Calculated properties

## PbSrZr2O6 in Fm-3m
GGA-PBEsol results
formation energy from the elements: -2.9 eV per atom

## MnAu2 in I4/mmm, (001) in-plane biaxial strain of -1.5%
GGA-PBEsol results
magnetic moment: 1.3 μ_B/atom
observed: unstrained MnAu2 (I4/mmm): saturation moment per atom 1.16 μB (in a saturating field, field-induced ferromagnetic state, above 20 kOe)

## In3Ga2P3As2 in Imm2, +1.5% biaxial strain in the (010) plane, other dimensions held
LDA results
remark: doubtful: the gap is so narrow that the bands may be crossed or inverted
calculated bandgap: 0.1 eV

## PbSnO3 in P4mm
HSE results
calculated bandgap: 2.7 eV
observed: PbSnO3 (Fd-3m): band gap 2.8 eV (powder, UV-vis diffuse reflectance)